HfTaNb<sub>6</sub> [No. 38], neutral Vac<sub>Nb</sub> center (site 4 of 4), pure-element reservoirs, 32-atom supercell by r²SCAN -> formation energy E<sub>f</sub> 2.57 eV
Cs<sub>2</sub>TiClBr<sub>5</sub> [No. 107] by GGA-PBEsol -> frequency of the lowest Γ-point optical mode (negative values denote imaginary frequencies) 33.95 cm-1
orthorhombic CaGe<sub>2</sub>O<sub>5</sub> by r2SCAN0 -> computed maximum gap around the Fermi energy 5.956 eV, computed gap between the highest occupied and lowest unoccupied levels 5.956 eV
(11-20) CaNi<sub>2</sub>Ga surface [No. 194], 10.2-Å-thick slab by r²SCAN (remark: doubtful) -> D(E) averaged from about 0.2 eV below to about 0.2 eV above E<sub>F</sub> 0.751 states/eV per atom
SiS2, (010) film, about 12 Å thick, with O for the outermost S by r²SCAN -> electron affinity (EA) 3.74 eV
Co2CuAl4 [I4/mmm] by PBEsol+DMFT -> computed VBM–CBM gap 0.00 eV
ordered TiTa<sub>0.5</sub>Nb<sub>0.5</sub>C<sub>2</sub> [No. 99] by GGA-PBEsol -> C33 650.8 GPa, C44 185.8 GPa, Hill-averaged Poisson ratio 0.208, polycrystalline longitudinal sound velocity 8.433 km s⁻¹, transverse acoustic velocity v<sub>T</sub> in polycrystalline form 5.119 km s⁻¹, elastic-constant Debye temperature T<sub>D</sub> 769.2 K
Y<sub>3</sub>NiGa<sub>3</sub>Sn<sub>2</sub> [No. 189] by GGA-PBEsol -> formation energy from the elements -0.68 eV atom⁻¹
Cd<sub>6</sub>HgS<sub>5</sub>Se<sub>2</sub> [No. 160], neutral Vac<sub>S</sub> center (site 4 of 5), supercell size: 42 atoms by r²SCAN -> computed maximum gap around the Fermi energy 0.691 eV, computed gap between the highest occupied and lowest unoccupied levels 0.691 eV
Mg<sub>4</sub>NiZn [No. 69], Ga<sub>Zn</sub> center, 1 out of 4 by GGA-PBEsol -> substitution energy -0.27 eV
alpha-TiO [C2/m] by PBEsol+DMFT -> computed VBM–CBM gap 0.00 eV
Nb<sub>3</sub>Ru<sub>4</sub>Cu [No. 139] by N12 -> computed VBM–CBM gap 0.00 eV
La<sub>3</sub>Pd [No. 63], neutral Vac<sub>La</sub> center (14-fold site), supercell size: 24 atoms, chemical potential limit: Pd-rich by HSE (remark: doubtful: it includes the strain energy of another functional's geometry) -> formation energy E<sub>f</sub> 0.99 eV
WAu<sub>9</sub>Sn<sub>2</sub> [No. 1], middle dopant–dopant configuration by HISS -> D(E) averaged from about 0.4 eV below to about 0.4 eV above E<sub>F</sub> 0.340 states/eV per atom
Hf<sub>2</sub>Ni<sub>2</sub>BiSb [No. 12] by HSEsol (remark: doubtful: the average over energy may be far from the value at the Fermi level itself, and can even change the other way) -> D(E) averaged from about 0.4 eV below to about 0.4 eV above E<sub>F</sub> 0.438 states/eV per atom
ScIn<sub>5</sub>CN<sub>5</sub> [No. 1], large pair separation by PBEsol0 (remark: doubtful: the moment doesn't fit the electron count, so bands are partly filled on this k-mesh) -> computed maximum gap around the Fermi energy 0.407 eV, computed gap between the highest occupied and lowest unoccupied levels 0.000 eV, net spin magnetization integrated over the cell 1.5 μB, highest spin moment of any atom 0.604 μB
CrTe<sub>3</sub>Se<sub>8</sub> [No. 164] by r2SCAN+rVV10 (remark: doubtful: it includes the strain energy of another functional's geometry) -> ΔE<sub>mix</sub> vs. P-3m1 TeSe<sub>2</sub> and P-3m1 CrSe<sub>2</sub> 8.375 meV/atom
CaYPt<sub>2</sub> [No. 225] by HSE -> D(E) averaged from about 0.4 eV below to about 0.4 eV above E<sub>F</sub> 0.376 states/eV per atom
Ga3Al2P2Sb3 [R3m] by PET-OMat-S (machine-learned potential) -> frequency of the lowest Γ-point optical mode (negative values denote imaginary frequencies) 34.84 cm-1
Zr<sub>2</sub>AgIn [No. 123], Cd<sub>Ag</sub> center, 1 out of 8 by DFT-LDA -> D(E) averaged from about 0.4 eV below to about 0.4 eV above E<sub>F</sub> 0.819 states/eV per atom
SnTaVS6 [Cm] by r2SCAN+D3(BJ) -> unit-cell edge length a 18.47 Å, lattice constant b 3.478 Å, c 5.784 Å, crystallographic density D<sub>x</sub> 4.854 g/cm^3, ⟨d<sub>NN</sub>⟩ 2.429 Å, angle between the a and c axes of the conventional cell 91.31 deg
C15 TiCr<sub>2</sub>, Sc<sub>Ti</sub> center, 1 out of 8 by r2SCAN+SOC -> D(E) averaged from about 0.4 eV below to about 0.4 eV above E<sub>F</sub> 0.678 states/eV per atom
ZnCN2 [C2], Ge substituting for C, 1 in 8 by mBEEF -> computed maximum gap around the Fermi energy 2.950 eV, computed gap between the highest occupied and lowest unoccupied levels 2.950 eV; vs observed: undoped ZnCN2 (I-42d): band gap = 4.32 eV (indirect gap)
(100) Ca<sub>2</sub>GeP<sub>2</sub> surface [No. 36], 3.8-Å-thick slab by r2SCAN+D3(BJ) -> electron affinity (EA) 1.67 eV
HfMn<sub>2</sub> [No. 194] by GGA-PBEsol -> D(E) averaged from about 0.4 eV below to about 0.4 eV above E<sub>F</sub> 1.270 states/eV per atom, spin polarization near E<sub>F</sub> 10.03 %, highest spin moment of any atom 0.649 μB
(10-11) ScCr<sub>6</sub>Ge<sub>6</sub> surface [No. 191], 7.6-Å-thick slab by BEEF-vdW (remark: doubtful) -> computed VBM–CBM gap 0.00 eV
(010) TiNiAl<sub>6</sub> surface [No. 12], 5.9-Å-thick slab by DFT-LDA -> work function φ 4.26 eV
Sr<sub>6</sub>Cd<sub>4</sub>GeP<sub>7</sub> [No. 12], near configuration by GGA-PBEsol -> computed gap between the highest occupied and lowest unoccupied levels 0.000 eV
Fe<sub>3</sub>CoPtNi<sub>3</sub> [No. 99] by v2-sregTM -> D(E) averaged from about 0.4 eV below to about 0.4 eV above E<sub>F</sub> 0.830 states/eV per atom, spin polarization near E<sub>F</sub> -41.64 %, highest spin moment of any atom 2.759 μB
VAlO3 [P21/m], (110) surface, 10.4 Å film by HSE (remark: not the ground state) -> E<sub>vac</sub> − E<sub>VBM</sub> 6.23 eV
(10-11) CaTiO<sub>3</sub> surface [No. 148], 4.4-Å-thick slab by DFT-LDA -> E<sub>vac</sub> − E<sub>VBM</sub> 5.19 eV
Hf2TaMoSi2 [Pmn21], (100) surface, 3.5 Å film by DFT-LDA -> work function φ 4.09 eV